Calculated properties

compound, space group, system, functional, remark, result, observed
SrMoCO2, #123, -, DFT-LDA, doubtful, density of states within about 0.2 eV of the Fermi level 0.487 states/eV per atom, -
CuGe4Se3Te2, #107, -, r2SCAN meta-GGA, -, lattice constant a 3.995 Å; lattice constant c 29.12 Å; density 6.046 g/cm³; mean distance to the nearest neighbour 2.603 Å; shortest distance from Cu to its first shell of neighbours 2.651 Å; longest distance from Cu to its first shell of neighbours 2.840 Å, -
Zr2PtIr3Si4, #115, -, r2SCAN meta-GGA, -, elastic constant C33 271.2 GPa; elastic constant C44 75.24 GPa; Poisson's ratio (Hill average) 0.369; longitudinal speed of sound in a polycrystal 5.206 km/s; transverse speed of sound in a polycrystal 2.369 km/s; elastic Debye temperature 316.9 K, -
KLaSiSe2S2, #4, -, HSE06 hybrid DFT, -, calculated smallest direct gap 3.526 eV; hole mass (harmonic mean over directions) 1.339 m_e, -
Na4ZnP2, R-3m, -, SOGGA, -, hole mass (harmonic mean over directions) 0.805 m_e, -
HfZr4Zn, #123, -, rMS-RPBEl, -, volume 21.6 Å³ per atom, -
Si2H2Cl4, #14, +1% uniaxial strain along [001], rVV10, doubtful, mean electron mass 1.80 electron masses, -
Mn3Fe2Pd, #156, on the lattice of Mn3Fe2Ni, DFT (PBEsol), -, density of states within about 0.2 eV of the Fermi level 1.228 states/eV per atom; spin polarisation near the Fermi level -11.51 %; shear modulus (Hill average) 169.0 GPa; Young's modulus (Hill average) 439.1 GPa; elastic constant C11 689.4 GPa; elastic constant C12 273.6 GPa, -
CdMg2ZnS4, P3m1, P3m1 order with 40% unlike pairs, SevenNet-l3i5 (machine-learned potential), -, volume 23.1 Å³ per atom, -
CoPtPd6Si8, #6, -, DFT-LDA, -, density of states within about 0.4 eV of the Fermi level 0.266 states/eV per atom, -
SrTaSb2, #166, -, MACE-MPA-0 (machine-learned potential), -, volume 28.1 Å³ per atom, -
AgCrP2S6, #13, -, r2SCAN+rVV10, not the ground state, volume 20.3 Å³ per atom, volume = 20.32 Å³/atom (diffraction)
Ir2AgCu3Al2, R3m, -1% biaxial strain in the (0001) plane, PET-MAD-S 1.6 (machine-learned potential), -, "energy relative to the unstrained cell 3.090 meV/atom; mean in-plane stress, positive in tension -3.756 GPa", -
SnPt2S3Se3, P3m1, "-2.4% biaxial strain in the (0001) plane, other dimensions held", r2SCAN+D3(BJ), -, calculated smallest direct gap 1.139 eV, -
BiSbO2Se, #65, -0.75% biaxial strain in the (001) plane, r2SCAN meta-GGA, -, longest distance from Bi to its first shell of neighbours 2.360 Å; strain normal to the (001) plane 0.389 %, -
Cu2InGaS4, #121, -, DFT (PBEsol), doubtful: the gap is so narrow that the bands may be inverted, mean electron mass 0.07 electron masses, -
ZrSnPtSe3Te3, Cm, -, r2SCAN+D3(BJ), -, shortest distance from Pt to its first shell of neighbours 2.525 Å; longest distance from Pt to its first shell of neighbours 2.677 Å, -
C2N2S2Se, #62, at 1.5 GPa, rVV10, -, volume 17.7 Å³ per atom, C2N2S2Se (Pnma) at ambient pressure: volume = 20.39 Å³/atom (diffraction)
Zr3ZnN2, #194, -, DFT (PBEsol), -, density of states within about 0.4 eV of the Fermi level 0.471 states/eV per atom, -
antiperovskite Sr3SnO, #221, +4.5% shear strain between [110] and [001], HSE06 hybrid DFT, -, calculated smallest direct gap 0.196 eV; energy relative to the unstrained cell 7.371 meV/atom; shear stress 1.934 GPa, -
AgZnGaS3, #8, -, HLE17, doubtful, hole mass (harmonic mean over directions) 1.333 m_e, -
Lu2Pt2In, #127, on the lattice of Y2Pt2In, DFT (PBEsol), -, mean distance to the nearest neighbour 2.876 Å; mean distance from the Lu site to its 6 nearest neighbours 2.902 Å, -
Sn7Pb7Si2, #156, -, DFT (PBEsol), -, density of states within about 0.4 eV of the Fermi level 0.254 states/eV per atom, -
Li4Sr4As3P, #6, -, DFT (PBEsol), -, mean electron mass 0.48 electron masses, -
FeMnO3, P21/m, -, DFT (PBEsol), -, density of states within about 0.2 eV of the Fermi level 0.367 states/eV per atom; spin polarisation near the Fermi level -98.43 %; largest spin moment on one atom 3.574 μB, -
NaLi3PtO4, #1, Cm order with 54% unlike pairs, r2SCAN+rVV10, -, density of states within about 0.4 eV of the Fermi level 0.596 states/eV per atom; energy relative to the Cm order with 58% unlike pairs 47.33 meV/atom, -
CdMoF6, #148, -0.8% biaxial strain in the (0001) plane, r2SCAN meta-GGA, -, largest spin moment on one atom 1.281 μB, -
MnAl2, #123, on the lattice of MnGa2, optPBE-vdW, -, net moment 0.44 μB per atom, -
Co2Ni, P-3m1, on the lattice of Co2Pt, DFT-LDA, -, net moment 1.34 μB per atom, -
LiSb3O4Br2, #38, "+2% biaxial strain in the (100) plane, other dimensions held", HSE06 hybrid DFT, -, "calculated smallest direct gap 3.353 eV; hole mass (harmonic mean over directions) 0.981 m_e; energy relative to the unstrained cell 4.984 meV/atom; mean in-plane stress, positive in tension 2.120 GPa", -
Ru3Co2Rh3, #25, at 7.5 GPa, BEEF-vdW, -, net moment 0.39 μB per atom, -
PbHg2S3, #156, on the lattice of PbCd2S3, HSE06 hybrid DFT, -, calculated band gap 1.28 eV, -